DFT results

r2SCAN predicts that Sc₂TiN₃ (space group P-3m1, trigonal) has a highest Γ-point phonon frequency without LO–TO splitting of 618 cm⁻¹. r2SCAN gives maricite-type AgMgVO₄ a highest Γ-point phonon frequency without LO–TO splitting of 909 cm⁻¹, a frequency of the most intense Raman mode in the 120–400 cm⁻¹ range of 356 cm⁻¹, a Raman efficiency of the most intense line between 120 and 400 cm⁻¹ of 152.1 10⁻⁹ per cm and steradian, a Raman area ratio A_peak/A_total (strongest peak within 120–400 cm⁻¹ over full spectrum) of 6 % and a Raman efficiency summed over all non-longitudinal modes between 120 and 400 cm⁻¹ of 591.2 10⁻⁹ per cm and steradian. r2SCAN predicts that BaAu3Zn2 (space group P6/mmm) has a highest Γ-point phonon frequency without LO–TO splitting of 185 cm⁻¹, a frequency of the lowest-lying optical mode of 42 cm⁻¹ and a Ba vibrational wavenumber (in phase with its own images) of 77.6 cm⁻¹. r2SCAN gives La2MnTiO6 (space group P21/c) a highest Γ-point phonon frequency without LO–TO splitting of 656 cm⁻¹, a strongest IR peak intensity normalized to the sum of all IR intensities of 11 %, a maximum IR mode intensity of 1328 km/mol per formula unit and a total IR intensity per unit volume of 98.47 km/mol per Å³. r2SCAN gives BaAu2Sn2 (space group P4/nmm) a highest Γ-point phonon frequency without LO–TO splitting of 144 cm⁻¹ and a frequency of the lowest-lying optical mode of -13 cm⁻¹. r2SCAN gives AlAsO₄ (space group I-4, tetragonal) a highest Γ-point phonon frequency without LO–TO splitting of 978 cm⁻¹, a frequency of the most intense Raman mode in the 120–400 cm⁻¹ range of 360 cm⁻¹, a Raman efficiency of the most intense line between 120 and 400 cm⁻¹ of 102.9 10⁻⁹ per cm and steradian, a Raman area ratio A_peak/A_total (strongest peak within 120–400 cm⁻¹ over full spectrum) of 50 % and a Raman efficiency summed over all non-longitudinal modes between 120 and 400 cm⁻¹ of 142.5 10⁻⁹ per cm and steradian. r²SCAN+rVV10 predicts that LiSiB (space group P6₃mc, hexagonal) has a highest Γ-point phonon frequency without LO–TO splitting of 647 cm⁻¹, a Raman efficiency of the most intense line between 700 and 1400 cm⁻¹ of 0.0 10⁻⁹ per cm and steradian and a Raman efficiency summed over all non-longitudinal modes between 700 and 1400 cm⁻¹ of 0.0 10⁻⁹ per cm and steradian. r²SCAN+U predicts that melilite-type Ba₂ZnGe₂O₇ has a highest Γ-point phonon frequency without LO–TO splitting of 837 cm⁻¹, a strongest IR peak intensity normalized to the sum of all IR intensities of 23 %, a maximum IR mode intensity of 1449 km/mol per formula unit and a total IR intensity per unit volume of 31.75 km/mol per Å³. r2SCAN gives YAl3Ge3 (space group Cmc21) a highest Γ-point phonon frequency without LO–TO splitting of 373 cm⁻¹, a frequency of the lowest-lying optical mode of 27 cm⁻¹ and an Y vibrational wavenumber (in phase with its own images) of 130.4 cm⁻¹. r2SCAN predicts that BaSr2Ti2O7 (space group I4/mmm) has a highest Γ-point phonon frequency without LO–TO splitting of 639 cm⁻¹, a Raman efficiency of the most intense line between 120 and 400 cm⁻¹ of 89.0 10⁻⁹ per cm and steradian, a Raman area ratio A_peak/A_total (strongest peak within 120–400 cm⁻¹ over full spectrum) of 8 % and a Raman efficiency summed over all non-longitudinal modes between 120 and 400 cm⁻¹ of 217.3 10⁻⁹ per cm and steradian. r²SCAN+U gives Li₂NiMn(PO₄)₂ (space group P2₁/m, monoclinic) a highest Γ-point phonon frequency without LO–TO splitting of 1134 cm⁻¹, a strongest IR peak intensity normalized to the sum of all IR intensities of 19 %, a maximum IR mode intensity of 1625 km/mol per formula unit and a total IR intensity per unit volume of 58.95 km/mol per Å³. r2SCAN predicts that ScHf₅Si₄ (space group Amm2, orthorhombic) has a highest Γ-point phonon frequency without LO–TO splitting of 405 cm⁻¹, a frequency of the lowest-lying optical mode of 97 cm⁻¹ and a Sc vibrational wavenumber (in phase with its own images) of 233 cm⁻¹. r2SCAN predicts that Y3Rh3Ga8 (space group Immm) has a highest Γ-point phonon frequency without LO–TO splitting of 241 cm⁻¹, a frequency of the lowest-lying optical mode of 76 cm⁻¹ and an Y vibrational wavenumber (in phase with its own images) of 133.9 cm⁻¹. r2SCAN predicts that Na₆GaNb₃Si₆O₂₄ (space group P1, triclinic) has a highest Γ-point phonon frequency without LO–TO splitting of 1130 cm⁻¹, a frequency of the most intense Raman mode in the 700–1400 cm⁻¹ range of 1130 cm⁻¹, a Raman efficiency of the most intense line between 700 and 1400 cm⁻¹ of 61.6 10⁻⁹ per cm and steradian, a Raman area ratio A_peak/A_total (strongest peak within 700–1400 cm⁻¹ over full spectrum) of 13 % and a Raman efficiency summed over all non-longitudinal modes between 700 and 1400 cm⁻¹ of 209.1 10⁻⁹ per cm and steradian. r²SCAN+rVV10 predicts that Ag3VO4 (space group I-42m) has a highest Γ-point phonon frequency without LO–TO splitting of 799 cm⁻¹. Experimentally, Ag3VO4 (C2/c) has a highest zone-centre phonon of 822 cm⁻¹ (powder, 295 K, Raman spectroscopy). r2SCAN gives Ba₃Ti₃O₆(BO₃)₂ (space group P-62m, hexagonal) a highest Γ-point phonon frequency without LO–TO splitting of 1326 cm⁻¹.